## orthorhombic ordered Mg3Ga0.5Al0.5 in Amm2
PET-OMAD-S (machine-learned potential) results
formation energy: -0.01 eV/atom

## D022 TiAl3 in I4/mmm
GGA-PBEsol results
elastic Debye temperature: 680.0 K
measured: Debye temperature = 681 K (single crystal, 295 K, from elastic constants, ultrasonic velocities)

## Zr2ZnGa3 in R-3m
r²SCAN+SOC results
volume: 16.8 Å³/atom

## YAgAu2 in I4/mmm
HSE results
volume: 20.4 Å³/atom

## pyrite-type GeN2 in Pa-3, +0.5% biaxial strain in the (001) plane
r²SCAN-L results
calculated smallest direct gap: 2.901 eV

## triclinic ZnK3F6 in P-1
PET-MAD-S 1.6 (machine-learned potential) results
remark: without LO-TO splitting
highest zone-center phonon frequency: 485 cm-1

## trigonal TlSiS3 in P-31m
rVV10 results
bulk modulus: 32 GPa

## K2NaLiSSe in Pmm2, +1% biaxial strain in the (100) plane
r²SCAN+D3(BJ) results
remark: without LO-TO splitting
highest zone-center phonon frequency: 307 cm-1

## VCdI4 in C2/m
r²SCAN+D3(BJ) results
formation energy: -1.01 eV/atom

## monoclinic BiScSe3 in P2_1/m
GGA-PBEsol results
remark: doubtful
static dielectric constant: 31.7

## rhombohedral Ga2B5As2Sb5 in R3m
HSE results
volume: 19.4 Å³/atom

## BaNi2P2 in I4/mmm, at 1.5 GPa
PBEsol+DMFT results
calculated band gap: 0.00 eV
measured: BaNi2P2 (I4/mmm) at ambient pressure: band gap = 0 eV (a metal, no gap)

## antiperovskite Sr3SnO in Pm-3m, -0.8% uniaxial strain along [001]
AM05 results
volume: 26.7 Å³/atom

## orthorhombic calcium indium sulfide in Cccm
GGA-PBEsol results
static dielectric constant: 14.0

## trigonal W2InCsO8 in P-3m1, -3% biaxial strain in the (10-10) plane
r²SCAN results
lattice constant c: 7.878 Å
density: 5.256 g/cm³
mean distance to the nearest neighbour: 1.908 Å
shortest distance from In to its first shell of neighbours: 2.117 Å
longest distance from In to its first shell of neighbours: 2.133 Å
strain normal to the (10-10) plane: 1.949 %

## tetragonal WCaSe2O2 in I4_1
optB88-vdW results
calculated band gap: 0.46 eV

## orthorhombic Cu3AgNi in Imm2, -3% biaxial strain in the (001) plane
EAM (force field) results
energy relative to the unstrained cell: 8.271 meV/atom
mean in-plane stress, positive in tension: -3.141 GPa

## cubic VCsF3 in Pm-3m
HISS results
elastic Debye temperature: 377.4 K

## orthorhombic lanthanum orthoferrite in Imma
GGA-PBEsol results
density: 7.229 g/cm³
mean distance to the nearest neighbour: 2.028 Å
lattice constant a: 5.381 Å
lattice constant b: 7.607 Å
lattice constant c: 5.449 Å
mean distance from the Fe site to its 6 nearest neighbours: 1.927 Å
measured: LaFeO3 (orthorhombic, Pnma): density = 6.63 g/cm³

## trigonal PtTiHfSe6 in P3m1
HISS results
remark: doubtful
calculated band gap: 0.56 eV

## PtPdGe4 in P4/mmm
AM05 results
formation energy: -0.31 eV/atom

## monoclinic ordered In0.5Ga0.5Se0.25S0.75 in Pm
r²SCAN+SOC results
formation energy: -0.60 eV/atom

## rhombohedral barium hexafluoroplumbate(IV) in R-3, +6.75% shear strain between [1-100] and [0001]
r²SCAN results
remark: without LO-TO splitting
highest zone-center phonon frequency: 515 cm-1

## tetragonal NiMn3As in P-4m2
r²SCAN results
formation energy: 0.20 eV/atom